Within PBEsol, the (001) surface of InBi in P4/nmm (9.8 Å film) is found to have a work function Φ of 4.44 eV.

Within PBE+D3(BJ), the (0001) surface of trigonal Te in P3121 (9.9 Å film) is found to have a work function Φ of 4.36 eV. When Te (P3121) is measured, the work function is 5 eV (photoelectric).

The (100) surface of Sr4As2O in I4/mmm (7.3 Å film) was studied in PBE, where its work function Φ equals 2.93 eV.

Within r2SCAN, iron monoselenide(11-20) surface in P63/mmc (slab thickness = 5.6 Å) (remark: doubtful) is found to have a work function Φ of 4.97 eV. In the lab, FeSe (P4/nmm) shows a work function of 5.05 eV (on the (001) face, by laser photoemission, on a cleaved crystal).

beta-NiMn(110) surface (slab thickness = 6.1 Å) was studied in PBEsol, where its work function Φ equals 4.68 eV.

A two-dimensional (2D) nanosheet of tantalum(IV) telluride was studied in r2SCAN, where its work function Φ equals 4.97 eV.

Within PBEsol, MnZn(110) surface in Pm-3m (slab thickness = 8.3 Å) is found to have a work function Φ of 4.75 eV.

The (010) surface of Nb2AsP in Imm2 (6.8 Å film) was studied in RPBE, where its work function Φ equals 4.48 eV.

Within LDA, a two-dimensional (2D) nanosheet of NbWS4 in Pm (1-layer) is found to have a work function Φ of 6.17 eV.

Within PBE, the (100) surface of Ni3Fe in I4/mmm (3.5 Å film) is found to have a work function Φ of 4.72 eV.

Within r2SCAN, HfBiZn(110) surface in P4/mmm (slab thickness = 4.6 Å) (remark: doubtful: the cells may differ in a second way, such as a distortion that only some of them made, so their differences needn't come from the stated change) is found to have a work function Φ of 4.60 eV.

Within PBEsol, CsCl-type YIr(110) surface (slab thickness = 14.3 Å) is found to have a work function Φ of 3.80 eV.

ordered W0.5Mo0.5Si2(100) surface in C2/m (slab thickness = 15.6 Å) was studied in AM05, where its work function Φ equals 4.38 eV.

NaCl-type lanthanum monoarsenide(110) surface (slab thickness = 10.9 Å) was studied in PW91+SOC, where its work function Φ equals 3.36 eV.

A (110)-oriented film of ScAg (t ≈ 12 Å, outermost Sc atoms replaced with Cd) was studied in PBEsol, where its work function Φ equals 4.12 eV.

Within PBEsol, WC-type molybdenum monophosphide(11-20) surface (slab thickness = 14.6 Å) is found to have a work function Φ of 4.65 eV.

Within r2SCAN, theta-tantalum(III) nitride(11-20) surface (slab thickness = 7.3 Å) is found to have a work function Φ of 4.57 eV. As measured, TaN (phase not stated) has a work function of 4.3 eV (film, approximate, gate metal).

As substituting for Se (next to 3 Sb) in a sheet of GeSb2Se4 (under +2.4% of biaxial strain in its plane, 25% As) was studied in HSE06 (remark: doubtful), where its work function Φ equals 6.07 eV.

Within r2SCAN, L12-ordered Au3Cu(111) surface (slab thickness = 9.2 Å) (remark: doubtful) is found to have a work function Φ of 5.05 eV.

Within PBEsol, WHfO4(010) surface in Pmmm (slab thickness = 10.3 Å) is found to have a work function Φ of 5.46 eV.

HfTiN(010) surface in Cmmm (slab thickness = 7.5 Å) was studied in PBE, where its work function Φ equals 3.54 eV.

ordered Hf0.6Zr0.4N(010) surface in Immm (slab thickness = 9.0 Å) was studied in LDA, where its work function Φ equals 2.18 eV.

Li2Au5(100) surface in C2/m (slab thickness = 9.4 Å) was studied in PBE, where its work function Φ equals 4.24 eV.

C54 titanium digermanide(001) surface (slab thickness = 8.8 Å) was studied in PBE, where its work function Φ equals 4.08 eV.